At the PET-OMat-S (machine-learned potential) level, W2Mo [No. 69] (uniaxially strained by -3% along [100]) shows a volume of 15.8 Å³/atom.

According to DFT-PBEsol, MgBi2TiO6 [No. 148] (+1.5% equibiaxial strain in (0001)) has a lattice strain Δd/d0 of the (0001) planes of -0.688 %.

At the DFT (LDA) level, SnHfO3 [No. 148] (-1.5% equibiaxial strain in (0001)) shows an average electron effective mass of 0.97 m_e.

At the PET-OMAD-S+D3(BJ) (machine-learned potential) level, silica [No. 227] (+2.4% strain along [111], no Poisson relaxation) (remark: without LO-TO splitting) shows a highest Γ-point phonon frequency of 1152 cm-1. Experiment gives unstrained SiO2 (P42/mnm) a highest zone-centre phonon of 966.2 cm⁻¹ (Raman).